Computed values

Calculations on a V_B^0 center in MoWB (P3m1) (27-atom cell) with DFT-PBEsol yield a mean radial displacement of the defect's first coordination shell (positive outward) of -0.033 Å and a largest displacement of a host atom of 0.072 Å. Calculations on the (100) surface of PtNiSi2 (Pmn21) (3.5 Å film) with DFT-PBE yield a surface formation energy of 1.53 J/m^2. With PBE+D3, we obtain for zinc-blende GaSb (110) (F-43m) (13.2 Å film) an E_vac − E_CBM of 4.09 eV. Experiment gives it an electron affinity of 4.06 eV (single crystal, (110) face, photoelectric threshold minus gap). With DFT (r2SCAN), we obtain for a Ni_Cu center in delafossite InCuO2 (1 in 7) a computed max. energy gap near E_F of 0.490 eV and a computed occupied-unoccupied gap of 0.000 eV. With DFT-PBE, we obtain for a Cr_Au^0 center in CrAuO2 (R-3m) (28-atom cell) a mean radial displacement of the defect's first coordination shell (positive outward) of -0.072 Å and a largest displacement of a host atom of 0.072 Å. With SevenNet-l3i5+D3(BJ) (machine-learned potential), we obtain for a nanosheet of ordered SnS1.5Se0.5 (Cm) (1 layer) a cleavage energy of 0.33 J/m^2. Calculations on a nanosheet of ordered PbGeS0.5SeTe0.5 with HSE06@PBE (remark: doubtful) yield an IP of 4.65 eV. Calculations on NbTi2Ba3O9 (P-3m1) with DFT-PBE yield an E_form of -3.03 eV/atom. With DFT (r2SCAN), we obtain for P substituting for N (next to 2 Hf and 4 Zr) in HfZr3N4 (Cmmm) (12.5% P) a density of states within about 0.4 eV of the Fermi energy of 0.293 states/eV per atom. Calculations on Ge6S2SeTe3 (P1) with AM05 yield a computed max. energy gap near E_F of 0.407 eV and a computed occupied-unoccupied gap of 0.407 eV. With DFT-PBE, we obtain for a S_Cl center in a sheet of ordered VCl1.5Br1.5 (16.7% S) a net μ_spin per cell of 7 μB and a max. atomic spin moment m_s of 1.720 μB. With DFT-PBEsol, we obtain for a V_Sb^0 center in NaSbO2 (C2/c) (32-atom cell) a net μ_spin per cell of 0.954 μB and a max. atomic spin moment m_s of 0.071 μB. Calculations on BiSbS3 (R3m) with DFT (LDA) yield a computed lowest direct bandgap of 0.158 eV. Calculations on a nanosheet of 2H-WTe2 (1 layer) with DFT (LDA) yield an E_vac − E_CBM of 3.73 eV. Calculations on a nanosheet of PbBr2 with DFT (r2SCAN) yield a mean 2D Young's modulus of 14.84 N/m. Calculations on the (110) surface of SiO2 (I-4) (12.5 Å film) with DFT-PBE yield an E_vac − E_CBM of 4.40 eV. Experimentally, SiO2 (amorphous) has an electron affinity of 0.9 eV (298 K). Calculations on Bi substituting for Si (site 3 of 3) in TaSiC2 (P3m1) (1 in 9) with optB86b-vdW (remark: doubtful: it includes the strain energy of another functional's geometry) yield a ΔE_sub of 3.63 eV. With PBE+D3(BJ), we obtain for CrSiTe3 (R-3) a lattice parameter along the a axis of 6.742 Å, a unit cell dimension c of 19.83 Å, a density of 5.908 g/cm³, an average distance from each atom to its closest neighbor of 2.519 Å and a mean layer spacing of 6.611 Å. In experiments on it, a = 6.76, c = 20.67 Å (rhombohedral layered, hexagonal setting, X-ray diffraction) and the density is 5.621 g/cm³ (hexagonal, calculated from X-ray cell). Calculations on MgCaC2N4 (C2/m) with DFT-PBEsol yield an E_form of -0.81 eV/atom. Calculations on ordered Mg0.75Zn0.25O (100) (I4/mmm) (6.4 Å film) with DFT (LDA) yield an E_vac − E_CBM of 2.62 eV. With DFT-PBEsol, we obtain for a Ga_Al center (10-fold site) in Al4CuPt (R-3m) (1 in 16) a density of states within about 0.4 eV of the Fermi energy of 0.343 states/eV per atom. With PET-OMat-S (machine-learned potential), we obtain for VNb2Si6 (001) (C222) (6.5 Å film) a surface formation energy of 1.89 J/m^2. Calculations on NiPtFe2 (110) (Pmmm) (8.5 Å film) with EAM (force field) yield a surface formation energy of 2.13 J/m^2. Calculations on an O_i^0 center in α-Al2ZnS4 (28-atom cell, from the pure elements) with MACE-MPA-0 (machine-learned potential) yield an energy of formation of -0.70 eV.